[PBEsol] SnGe2 (Imma), (110) surface, 8.0 Å film, hydrogen-capped: calculated band gap = 1.29 eV
[HSE06] tetragonal Fe₂Co (I4/mmm), (110) surface plane, 5.9 Å slab: calculated band gap = 0.00 eV
[HSE06] trigonal Nb₃VGa₂C₂ (P3m1), (112̄0) surface plane, 6.1 Å slab: calculated band gap = 0.00 eV
[r2SCAN] Ni3Te2Se4 (C2/m), (010) surface, 7.3 Å film: calculated band gap = 0.00 eV
[HSE06] ramsdellite-type TiO₂, (100) surface plane, 9.4 Å slab: calculated band gap = 4.44 eV; vs measured: bulk TiO2 (phase not stated): band gap = 3.05 eV (at T above 800 K)
[HSE06] monoclinic Ag₁₆SiGe (C2/m): calculated band gap = 0.00 eV
[r2SCAN] cubic TaIrZn₂ (F4̄3m): calculated band gap = 0.22 eV
[PBEsol+DMFT] TiAl (R-3m): calculated band gap = 0.00 eV; vs measured: TiAl (P4/mmm): band gap = 0 eV (metallic, no gap)